HSE06 run on CdHgO2 (R-3m, rhombohedral) finished: computed band gap = 1.80 eV
SG4 run on InGa4AlP6 (P3m1) (remark: doubtful) finished: mean electronic relative permittivity = 10.43, long-wavelength refractive index (mean over directions) = 3.229
HISS run on CaV2PdO8 (P-3, trigonal), on the lattice of BaV2PdO8 finished: computed smallest direct gap = 4.167 eV
r2SCAN run on Pt4Al3GaGe4 (P-43m, cubic) (remark: doubtful) finished: density of states within about 0.4 eV of the Fermi level = 0.352 states/eV per atom
r2SCAN run on rhombohedral KNbO3 (R3m), +1% biaxial strain in the (0001) plane finished: lowest optical phonon at the zone centre (negative if imaginary) = 175.7 cm⁻¹, mean electronic relative permittivity = 4.769, long-wavelength refractive index (mean over directions) = 2.184, birefringence (extraordinary less ordinary index) = -0.120; vs measured: unstrained KNbO3 (Amm2): electronic permittivity = 4.69, refractive index = 2.3; unstrained KNbO3 (orthorhombic, Amm2): size of the birefringence = 0.1789 (single crystal, at 532 nm)
r2SCAN run on BaCaNi2Ru2Ge4 (C222) finished: density of states within about 0.4 eV of the Fermi level = 0.404 states/eV per atom, highest zone-centre vibration of the computed cell = 283.6 cm⁻¹, energy of mixing from CaNiRuGe2 and BaNiRuGe2 in the I-4m2 structure = 47.55 meV/atom
PBEsol run on ScAlN2 (P2/m, monoclinic) finished: computed band gap = 0.65 eV
PBEsol run on Sr2Si3Al (P-6m2) finished: phonon-limited resistivity at 300 K = 37.6 μΩ cm
HSE06 run on SnB2ZrS3O3 (P1, triclinic), on the lattice of PbB2ZrS3O3 finished: computed smallest direct gap = 3.029 eV
Stillinger-Weber (force field) run on Cd3S2Se (R3m, rhombohedral) finished: volume = 25.8 Å³/atom
r2SCAN run on CuNiSb (F-43m, cubic) finished: volume = 16.1 Å³/atom
r2SCAN0 run on SiO2 (C2/m, monoclinic) finished: volume = 8.0 Å³/atom; vs measured: SiO2 (P3221): volume = 13.03 Å³/atom (diffraction)